Computed values

According to MACE-MPA-0 (machine-learned potential), B2 MgY (Pm-3m) has a longitudinal speed of sound in a polycrystal of 4.861 km/s, a transverse speed of sound in a polycrystal of 2.867 km/s and an elastic Debye temperature of 313.0 K.
At the PBEsol level, vacancy-ordered double perovskite potassium hexachlorostannate(IV) (No. 225) shows a volume of 27.1 Å³/atom. Experimentally, it has a volume of 27.64 Å³/atom (diffraction).
At the PET-MAD-S 1.6+D3(BJ) (machine-learned potential) level, orthorhombic barium metaniobate (BaNb2O6) (No. 51) (+1.6% biaxial strain in the (010) plane, other dimensions held) shows an energy relative to the unstrained cell of 6.969 meV/atom and a mean in-plane stress, positive in tension of 4.819 GPa.
At the PBEsol level, tetragonal Sc2Ni9Ga (No. 123) shows a bulk modulus of 178 GPa.
At the PBEsol level, tetragonal CoPd4Ni2Cu (No. 99) (+2% biaxial strain in the (001) plane) shows a density of states within about 0.2 eV of the Fermi level of 1.245 states/eV per atom, a spin polarisation near the Fermi level of -68.87 %, a largest spin moment on one atom of 2.025 μB, an energy relative to the unstrained cell of 5.359 meV/atom and a mean in-plane stress, positive in tension of 3.082 GPa.
According to HSE06, monoclinic Si2GeC3 (No. 8) (+1.6% biaxial strain in the (100) plane) has a calculated smallest direct gap of 2.603 eV.
According to r2SCAN+D3(BJ), rhombohedral SrPbCl6 (No. 166) has an energy of formation of -1.56 eV/atom.
At the BEEF-vdW level, hexagonal silicon ditelluride (SiTe2) (No. 194) shows a volume of 27.3 Å³/atom.
According to PBEsol, orthorhombic ordered Mg0.25Cd0.25Zn0.25Hg0.25S (No. 25) (on the lattice of MgCdZnHgSe4) has a calculated smallest direct gap of 0.693 eV.
At the r2SCAN level, rhombohedral RbPrS2 (No. 166) shows a largest spin moment on one atom of 1.863 μB.
According to HSE06, trigonal Ga4Al2PSb5 (No. 156) (+2.25% uniaxial strain along [1-100], other dimensions held) has a calculated band gap of 0.28 eV.
According to rSCAN, rhombohedral In2Li2SrP2 (No. 166) (on the lattice of Na2Li2SrP2) has a density of states within about 0.2 eV of the Fermi level of 0.343 states/eV per atom.
At the r2SCAN level, Ba3Pb2Ge2 (Immm) shows a density of states within about 0.2 eV of the Fermi level of 0.570 states/eV per atom.
At the B1WC level, orthorhombic BaCaHgP2 (No. 36) shows a calculated smallest direct gap of 1.241 eV.
At the r2SCAN level, tetragonal Sr2Zn3Al5 (No. 115) shows a volume of 21.0 Å³/atom.
At the PET-OMat-S (machine-learned potential) level, Nb5CN4 (R-3m) shows a shear modulus (Hill average) of 103.4 GPa, a Young's modulus (Hill average) of 275.6 GPa, an elastic constant C11 of 407.3 GPa, an elastic constant C12 of 184.2 GPa, an elastic constant C13 of 231.3 GPa and an elastic constant C33 of 369.8 GPa.
According to LDA, hexagonal germanium monoselenide (GeSe) (No. 186) has an energy of formation of -0.07 eV/atom. As measured, GeSe (Pnma) has a formation enthalpy of -50.3 kJ/mol (298.15 K, fluorine combustion calorimetry).
According to r2SCAN, orthorhombic Cs2Ca2H2Cl3F (No. 67) (remark: doubtful) has a hole mass (harmonic mean over directions) of 3.146 m_e.
At the r2SCAN level, rhombohedral Co2RuAl4 (No. 160) shows an energy of formation of -0.12 eV/atom.
According to HSE06, hexagonal LaPt2Ga (No. 194) (remark: doubtful) has a density of states within about 0.2 eV of the Fermi level of 0.379 states/eV per atom.
At the r2SCAN level, rhombohedral CoPd2PtTe6 (No. 148) (at 2 GPa) shows a change in volume of -2.554 %.
According to rev-vdW-DF2, tetragonal zirconium nitride iodide (ZrNI) (No. 129) has a density of 5.847 g/cm³, a mean distance to the nearest neighbour of 2.533 Å, a lattice constant a of 3.792 Å, a lattice constant c of 9.169 Å and a mean distance from the Zr site to its 4 nearest neighbours of 2.132 Å. When ZrNI (FeOCl type, Pmmn) is measured, the density is 5.31 g/cm³ (X-ray density, X-ray powder diffraction).
At the PBEsol level, trigonal In2AlP2As (No. 156) (+0.8% biaxial strain in the (0001) plane) shows a mean electron mass of 0.06 m_e.
At the MS2 level, Ge5Si4C3 (Pm) (+5.4% shear strain between [001] and [010]) shows a density of states within about 0.4 eV of the Fermi level of 0.066 states/eV per atom.
According to LDA, CrFe5Al2 (I4/mmm) (+2.4% uniaxial strain along [001], other dimensions held) has a net moment of 0.45 μB/atom.
According to r2SCAN, cubic YCr4Cu3O12 (No. 204) (remark: doubtful) has a density of states within about 0.4 eV of the Fermi level of 0.349 states/eV per atom, a spin polarisation near the Fermi level of 60.88 %, a shear modulus (Hill average) of 117.1 GPa, a Young's modulus (Hill average) of 302.0 GPa, an elastic constant C11 of 395.7 GPa and an elastic constant C12 of 161.2 GPa.
At the MACE-MPA-0 (machine-learned potential) level, rhombohedral Co3Al2Se6 (No. 146) shows an energy of formation of -0.36 eV/atom.
At the PBEsol level, cubic Ba2LaCoO6 (No. 225) shows a volume of 14.5 Å³/atom.
According to PBEsol, Fe2Co2Pd3 (R3m) (+1.6% biaxial strain in the (0001) plane) has a lattice constant a of 2.711 Å, a lattice constant c of 42.78 Å, a density of 10.04 g/cm³, a mean distance to the nearest neighbour of 2.469 Å, a shortest distance from Pd to its first shell of neighbours of 2.590 Å and a longest distance from Pd to its first shell of neighbours of 2.798 Å.
At the PBEsol level, Ti (R-3m) (+1.6% uniaxial strain along [1-100]) shows a density of states within about 0.2 eV of the Fermi level of 1.262 states/eV per atom, a mean Fermi velocity of 2.742 10⁵ m/s, an energy relative to the unstrained cell of 1.159 meV/atom and a uniaxial stress, positive in tension of 1.538 GPa.
According to r2SCAN, tetragonal MnPd3Ni4 (No. 139) has a net moment of 0.99 μB/atom.
According to r2SCAN, monoclinic BaPbAs (No. 11) has an energy of formation of -0.76 eV/atom.